Computed values

According to DFT-r2SCAN, Rb2CoCrO4 (I-4) has a mean atomic volume of 16.2 Å3/atom. According to DFT-PBE, Ni7Cu (P-6m2) has a mean atomic volume of 11.0 Å3/atom. At the r2SCAN+rVV10 level, LaAuSeS (Pbcm) shows a mean atomic volume of 23.2 Å3/atom. According to r2SCAN+rVV10, CsTl2NbS4 (I-42m) has a mean atomic volume of 30.5 Å3/atom. At the r2SCAN+U level, Li2Co2(PO4)(P2O7) (P1) shows a mean atomic volume of 11.7 Å3/atom. According to r2SCAN+U, CoWO₄·H₂O (No. 15) has a mean atomic volume of 12.0 Å3/atom. According to r2SCAN+rVV10, MnReO₂Cl₄ (No. 87) has a mean atomic volume of 20.6 Å3/atom. When TmAu (Pm-3m) is measured, the volume is 21.80 Å³/atom (diffraction). According to DFT-PBE, CsCl-type TmAu (No. 221) has a mean atomic volume of 22.4 Å3/atom.